DFT results

GGA-PBE predicts that CuAu-I ordered Ga0.5In0.5As (+1% (001) biaxial strain) (remark: without LO-TO splitting) has a highest zone-center phonon frequency of 226 cm-1.
SevenNet-l3i5+D3(BJ) (machine-learned potential) gives Cs2YAsSe (space group P-6m2, hexagonal) (remark: without LO-TO splitting) a highest zone-center phonon frequency of 230 cm-1.
MACE-MPA-0 (machine-learned potential) predicts that AgScPBr (space group R3m, rhombohedral) (remark: without LO-TO splitting) has a highest zone-center phonon frequency of 279 cm-1.
PET-MAD-S 1.6 (machine-learned potential) predicts that Ge7SeTe6 (space group R3, rhombohedral) (remark: without LO-TO splitting) has a highest zone-center phonon frequency of 178 cm-1.
LDA predicts that Sb2Te3 (space group R-3m, rhombohedral) (remark: without LO-TO splitting) has a highest zone-center phonon frequency of 167 cm-1. When it is measured, the highest zone-centre phonon is 165 cm⁻¹ (rhombohedral, Raman spectroscopy).
GGA-PBE gives Al2PAs (space group P3m1) (+2.4% biaxial strain in the (0001) plane) (remark: without LO-TO splitting) a highest zone-center phonon frequency of 396 cm-1.
PET-OMat-S (machine-learned potential) predicts that ordered Cd0.125Hg0.25Zn0.625Se (space group Pm, monoclinic) (remark: without LO-TO splitting) has a highest zone-center phonon frequency of 211 cm-1.
GGA-PBE predicts that Ag9InSn2 (space group P-6m2, hexagonal) (remark: without LO-TO splitting) has a highest zone-center phonon frequency of 152 cm-1.
r²SCAN gives zircon-type HfSiO4 (shear strain of +1.12% between the [100] and [001] directions) (remark: without LO-TO splitting) a highest zone-center phonon frequency of 1027 cm-1. As measured, unstrained HfSiO4 (I41/amd) has a highest zone-centre phonon of 1018 cm⁻¹ (Raman spectroscopy).
GGA-PBE gives zinc blende AlAs (space group F-43m, cubic) (+1.5% (001) biaxial strain) (remark: without LO-TO splitting) a highest zone-center phonon frequency of 340 cm-1. In the lab, unstrained AlAs (zinc blende, F-43m) shows a highest zone-centre phonon of 363 cm⁻¹ (Raman).
CHGNet 0.3.0 (machine-learned potential) gives a 2D sheet of GaS (remark: without LO-TO splitting) a highest zone-center phonon frequency of 262 cm-1.
MACE-MPA-0 (machine-learned potential) gives ordered In0.75Ga0.25As (space group Cm, monoclinic) (remark: without LO-TO splitting) a highest zone-center phonon frequency of 221 cm-1.
PET-MAD-S 1.6 (machine-learned potential) gives ordered Zn0.5Cd0.5Bi2Se4 (space group C2, monoclinic) (remark: without LO-TO splitting) a highest zone-center phonon frequency of 214 cm-1.
EAM (force field) predicts that AgAu2 (space group Immm, orthorhombic) (-1.5% (001) biaxial strain) (remark: without LO-TO splitting) has a highest zone-center phonon frequency of 144 cm-1.
PET-OMat-S (machine-learned potential) predicts that In5GaSb6 (space group Pm) (remark: without LO-TO splitting) has a highest zone-center phonon frequency of 185 cm-1.
PET-OMAD-S (machine-learned potential) predicts that ordered BaZr0.5Ti0.5O3 (space group P4mm, tetragonal) (-1% (110) biaxial strain) (remark: without LO-TO splitting) has a highest zone-center phonon frequency of 751 cm-1.
PET-OMat-S (machine-learned potential) gives SnSi3 (space group P-3m1) (-1.5% biaxial strain in the (10-10) plane, other dimensions held) (remark: without LO-TO splitting) a highest zone-center phonon frequency of 475 cm-1.
PET-MAD-S 1.6 (machine-learned potential) gives Ta2V3CN4 (space group I4/mmm, tetragonal) (remark: without LO-TO splitting) a highest zone-center phonon frequency of 756 cm-1.
PET-OMat-S (machine-learned potential) predicts that YLi2B2C (space group I4/mmm, tetragonal) (remark: without LO-TO splitting) has a highest zone-center phonon frequency of 1373 cm-1.
PET-OMat-S (machine-learned potential) gives ordered Nb0.75Ta0.25Si2 (space group C222, orthorhombic) (remark: without LO-TO splitting) a highest zone-center phonon frequency of 410 cm-1.
LDA predicts that rutile SnO2 (space group P42/mnm, tetragonal) (+2% (001) biaxial strain) (remark: without LO-TO splitting) has a highest zone-center phonon frequency of 721 cm-1. As measured, unstrained SnO2 (rutile, P42/mnm) has a highest zone-centre phonon of 776 cm⁻¹ (B2g Raman).
PET-OMAD-S (machine-learned potential) predicts that In3Sn (space group C2/m, monoclinic) (remark: doubtful; without LO-TO splitting) has a highest zone-center phonon frequency of 114 cm-1.
GGA-PBEsol gives A15 Zr3Hg (remark: without LO-TO splitting) a highest zone-center phonon frequency of 252 cm-1.
PET-OMat-S (machine-learned potential) gives Sc4GaB2N7 (space group Cm, monoclinic) (remark: without LO-TO splitting) a highest zone-center phonon frequency of 1335 cm-1.
MACE-MPA-0 (machine-learned potential) predicts that Os (space group P63/mmc, hexagonal) (remark: without LO-TO splitting) has a highest zone-center phonon frequency of 171 cm-1.
SevenNet-0 (machine-learned potential) gives Co2Cu (space group I4/mmm, tetragonal) (remark: without LO-TO splitting) a highest zone-center phonon frequency of 273 cm-1.
GGA-PBEsol gives CoSn2 (space group I4/mcm, tetragonal) (-1.5% (001) biaxial strain) (remark: without LO-TO splitting) a highest zone-center phonon frequency of 235 cm-1.
MEAM (force field) predicts that hcp Cu (+1% (11-20) biaxial strain) (remark: without LO-TO splitting) has a highest zone-center phonon frequency of 208 cm-1.
PET-OMat-S (machine-learned potential) predicts that a 2D sheet of NbWS4 (biaxial strain ε∥ = +3%) (remark: without LO-TO splitting) has a highest zone-center phonon frequency of 386 cm-1.
GGA-PBEsol predicts that a sheet of GeSe (+3% biaxial strain in its plane) (remark: without LO-TO splitting) has a highest zone-center phonon frequency of 246 cm-1.
vdW-DF-cx predicts that CsCl-type LaMg (remark: without LO-TO splitting) has a highest zone-center phonon frequency of 210 cm-1.
MACE-MPA-0+D3(BJ) (machine-learned potential) predicts that Hf3Si3N8 (space group P-6) (remark: without LO-TO splitting) has a highest zone-center phonon frequency of 821 cm-1.